## SrCu2Te2 in I4/mmm, -2.4% uniaxial strain along [100]
HSE06 results
lowest optical phonon frequency at Γ (imaginary shown as negative): 51.57 1/cm

## MgZn3Se3Te in Pmm2, at the lattice parameters of CdZn3Se3Te
PBEsol results
remark: without LO-TO splitting
highest-frequency Γ mode without LO–TO splitting: 307 1/cm

## Zn3Al5 in R-3m
HSE06 results
remark: doubtful: it includes the strain energy of another functional's geometry
formation enthalpy: 0.03 eV per atom

## TiNb5 in Cmmm, at 10 GPa
HSE03 results
atomic volume: 16.8 A^3/atom

## V2ZnN in P6_3/mmc
LDA results
calculated band-gap energy: 0.00 eV

## W5MoSi2 in P-4m2
PBEsol results
bulk elastic modulus: 292 GPa

## TiMo2Si2C5 in P3m1
r2SCAN results
formation enthalpy: 0.01 eV per atom

## Cs2ZrBr5I in I4mm, +0.8% biaxial strain in the (100) plane
PBEsol results
lowest optical phonon frequency at Γ (imaginary shown as negative): 18.77 1/cm
mean clamped-ion dielectric constant: 3.741
mean long-wavelength refractive index: 1.934

## Sr2Ni2Ru2Si3Ge in C2, +1.5% biaxial strain in (001), no Poisson relaxation
HSE12s+SOC results
calculated band-gap energy: 0.00 eV

## Si-III
LDA results
atomic volume: 17.7 A^3/atom
expt.: volume 18.26 Å³/atom (diffraction)

## FeIr7 in Fm-3m, pressurized to 10 GPa
AM05 results
remark: not the ground state
atomic volume: 13.3 A^3/atom

## SrCa3S4 in P4/mmm, uniaxially strained by -0.75% along [110]
PBEsol results
remark: without LO-TO splitting
highest-frequency Γ mode without LO–TO splitting: 284 1/cm